Within r2SCAN, Cr substituting for Mn in MnBi2S4 (space group I41/amd) (1 in 4) is found to have a theoretical widest gap near the Fermi level of 0.984 eV and a theoretical gap between filled and empty levels of 0.000 eV.
An aluminum-for-mercury substitution (next to 4 Te) in Cd3 Hg2 S1 Te4 (space group R3m, no. 160) (1 out of 8) was studied in HSE06, where its theoretical widest gap near the Fermi level equals 0.495 eV and its theoretical gap between filled and empty levels equals 0.000 eV.
A manganese-for-copper substitution in Cu2 Hg1 Sn1 Te4 (space group I-42m, no. 121) (1 out of 8) was studied in HSE06 (remark: doubtful: the moment doesn't fit the electron count, so bands are partly filled on this k-mesh), where its theoretical widest gap near the Fermi level equals 0.278 eV, its theoretical gap between filled and empty levels equals 0.000 eV, its net spin moment of the cell equals 5 μB and its largest spin moment on one atom equals 4.456 μB.
Within TM, a neutral selenium monovacancy (site 6 of 6) in a sheet of Pt2 S1 Se3 (calculated in a cell of 36 atoms) is found to have a theoretical widest gap near the Fermi level of 0.709 eV and a theoretical gap between filled and empty levels of 0.709 eV.
A carbon-for-oxygen substitution (site 8 of 8) in O2 Si1 (space group C2/m, no. 12) (1 out of 24) was studied in HSE06, where its theoretical widest gap near the Fermi level equals 4.142 eV, its theoretical gap between filled and empty levels equals 4.142 eV, its net spin moment of the cell equals 2 μB and its largest spin moment on one atom equals 1.019 μB. Experiment gives undoped O2 Si1 (phase not stated) a band gap of 8.95 eV.
A lead-for-silver substitution in orthorhombic AgCNS (1 out of 8) was studied in HSE12s, where its theoretical widest gap near the Fermi level equals 2.484 eV, its theoretical gap between filled and empty levels equals 1.049 eV, its net spin moment of the cell equals 1 μB and its largest spin moment on one atom equals 0.165 μB. In experiments on AgCNS (C2/c), the band gap is 3.4 eV (powder, nanostructure, diffuse reflectance).
InAl6Sb7 (space group R3m) was studied in HSE06, where its theoretical widest gap near the Fermi level equals 1.435 eV and its theoretical gap between filled and empty levels equals 1.435 eV.
Within HISS, the neutral lithium interstitial in Cr1 P1 Se4 (space group P-1, no. 2) (calculated in a cell of 36 atoms) (remark: doubtful) is found to have a theoretical widest gap near the Fermi level of 0.906 eV.
Within HSE06+D3(BJ), a neutral germanium monovacancy (site 1 of 2) in C4 Ge3 Si1 (space group P-6m2, no. 187) (calculated in a cell of 32 atoms) (remark: doubtful: the moment doesn't fit the electron count, so bands are partly filled on this k-mesh) is found to have a theoretical widest gap near the Fermi level of 0.484 eV, a theoretical gap between filled and empty levels of 0.000 eV, a net spin moment of the cell of 1.5 μB and a largest spin moment on one atom of 0.269 μB.
Within PBEsol, a nitrogen-for-sulfur substitution in Ba2 S1 Se3 (space group P1, no. 1) (x_N = 16.7%) is found to have a theoretical widest gap near the Fermi level of 0.400 eV and a theoretical gap between filled and empty levels of 0.400 eV.
Within HSE06, a hafnium-for-vanadium substitution in O4 Sc1 V1 (space group Cmcm, no. 63) (1 out of 6) is found to have a theoretical widest gap near the Fermi level of 3.534 eV, a theoretical gap between filled and empty levels of 0.493 eV, a net spin moment of the cell of 1 μB and a largest spin moment on one atom of 0.394 μB. In experiments on undoped O4 Sc1 V1 (I41/amd), the optical gap is 3.49 eV (77 K, lowest band of the luminescence excitation spectrum).
Within HSE06, a zirconium-for-scandium substitution (site 2 of 3) in Ga1 N6 Sc5 (space group C2/m, no. 12) (1 out of 15) is found to have a theoretical widest gap near the Fermi level of 1.364 eV and a theoretical gap between filled and empty levels of 0.000 eV.
Within HSE06, Al1 Ga1 In2 P4 (space group Pc, no. 7) is found to have a theoretical widest gap near the Fermi level of 1.982 eV and a theoretical gap between filled and empty levels of 1.982 eV. Measurements on Al0.25Ga0.25In0.5P (alloy, F-43m) find a band gap of 2.25 eV (disordered alloy, at direct-indirect crossover composition).
Be1 Cl4 Cu2 (space group I-42m, no. 121) was studied in CAM-B3LYP, where its theoretical widest gap near the Fermi level equals 7.179 eV and its theoretical gap between filled and empty levels equals 7.179 eV.
Ga14Se7Bi2Te12 (space group P1) (far pair) was studied in HSE06, where its theoretical widest gap near the Fermi level equals 1.263 eV and its theoretical gap between filled and empty levels equals 0.000 eV.
Within LDA, a strontium-for-cesium substitution in Ca1 Cs1 F2 H1 (space group P4/mmm, no. 123) (1 out of 8) is found to have a theoretical widest gap near the Fermi level of 3.644 eV and a theoretical gap between filled and empty levels of 0.000 eV.
Within HSE06, V substituting for Si in C40 CrSi2 (space group P6222) (1 in 18) is found to have a theoretical widest gap near the Fermi level of 0.355 eV, a theoretical gap between filled and empty levels of 0.355 eV, a net spin moment of the cell of 1 μB and a largest spin moment on one atom of 1.062 μB. Experimentally, undoped CrSi2 (C40, P6222) has a band gap of 0.35 eV (thermal gap, resistivity and Hall effect).
Within PBEsol+D3(BJ), Mg substituting for Cu in LiLa2CuO2S2 (space group P-4m2) (1 in 4) is found to have a theoretical widest gap near the Fermi level of 2.076 eV and a theoretical gap between filled and empty levels of 0.000 eV.
A chromium-for-lutetium substitution in M'-LuTaO4 (1 out of 4) was studied in HSE06, where its theoretical widest gap near the Fermi level equals 4.581 eV, its theoretical gap between filled and empty levels equals 4.581 eV, its net spin moment of the cell equals 3 μB and its largest spin moment on one atom equals 2.874 μB.
Pb substituting for Si (site 2 of 4) in RuSi4P4 (space group P1) (1 in 16) was studied in PBEsol (remark: doubtful: the cell isn't fully relaxed), where its theoretical widest gap near the Fermi level equals 1.270 eV and its theoretical gap between filled and empty levels equals 1.270 eV. Experimentally, undoped RuSi4P4 (P1) has a band gap of 1.9 eV (powder, diffuse reflectance).
Ag3 As2 N1 O7 Sc1 (space group Cm, no. 8) (closely spaced dopants) was studied in HSE06, where its theoretical widest gap near the Fermi level equals 0.883 eV, its theoretical gap between filled and empty levels equals 0.883 eV, its net spin moment of the cell equals 2 μB and its largest spin moment on one atom equals 0.834 μB.
Within HSE06, a neutral strontium monovacancy (site 1 of 2) in Ge1 Se4 Sr3 (space group Pmn21, no. 31) (calculated in a cell of 32 atoms) is found to have a theoretical widest gap near the Fermi level of 1.348 eV and a theoretical gap between filled and empty levels of 1.348 eV.
Ag1 Ba1 F1 Te1 (space group P4/nmm, no. 129) was studied in HSE06, where its theoretical widest gap near the Fermi level equals 2.438 eV and its theoretical gap between filled and empty levels equals 2.438 eV.
Within CAM-B3LYP, a silver-for-cadmium substitution in Cd2 Cs1 K1 Sb2 (space group P-3m1, no. 164) (1 out of 8) (remark: doubtful: a missing or small moment may come from starting with too little spin, or none) is found to have a theoretical widest gap near the Fermi level of 1.363 eV, a theoretical gap between filled and empty levels of 0.000 eV, a net spin moment of the cell of 0.000 μB and a largest spin moment on one atom of 0.000 μB.
Within HSE06, a gold-for-palladium substitution in Cs2 Pd1 Sb2 (space group C2/c, no. 15) (1 out of 6) is found to have a theoretical widest gap near the Fermi level of 0.827 eV, a theoretical gap between filled and empty levels of 0.240 eV, a net spin moment of the cell of 1 μB and a largest spin moment on one atom of 0.107 μB.
Within r²SCAN0, a phosphorus-for-arsenic substitution (site 6 of 6) in Al1 As6 In6 Sb1 (space group R3m, no. 160) (x_P = 5.56%) is found to have a theoretical widest gap near the Fermi level of 0.931 eV and a theoretical gap between filled and empty levels of 0.931 eV.
A neutral germanium monovacancy (site 1 of 4) in Ge4 S2 Sn1 Te3 (space group Cm, no. 8) (calculated in a cell of 30 atoms) was studied in MS0, where its theoretical widest gap near the Fermi level equals 0.399 eV and its theoretical gap between filled and empty levels equals 0.000 eV.
Bi substituting for Se in Be3ZnSe4 (space group P-43m) (1 in 32) was studied in HSE06, where its theoretical widest gap near the Fermi level equals 1.482 eV, its theoretical gap between filled and empty levels equals 0.963 eV, its net spin moment of the cell equals 1 μB and its largest spin moment on one atom equals 0.186 μB.
Ag2 K3 Rb1 Sb2 (space group Pm, no. 6) was studied in HSE06, where its theoretical widest gap near the Fermi level equals 1.674 eV and its theoretical gap between filled and empty levels equals 1.674 eV.
Bi substituting for Te (next to 3 Hg and 1 Zn) in HgZnTe2 (space group Pmn21) (1 in 16) was studied in r²SCAN+rVV10, where its theoretical widest gap near the Fermi level equals 0.271 eV and its theoretical gap between filled and empty levels equals 0.000 eV.
A bismuth-for-silicon substitution (site 1 of 2) in B3 Si1 (space group Imma, no. 74) (1 out of 16) was studied in PBEsol, where its theoretical widest gap near the Fermi level equals 1.231 eV and its theoretical gap between filled and empty levels equals 0.000 eV. As measured, undoped B3 Si1 (Imma) has a band gap of 2.0 eV (diffuse reflectance).
Within r2SCAN, a neutral Ge interstitial in Ge2Sb4STe7 (space group Pm) (28-atom cell) is found to have a theoretical widest gap near the Fermi level of 0.201 eV and a theoretical gap between filled and empty levels of 0.000 eV.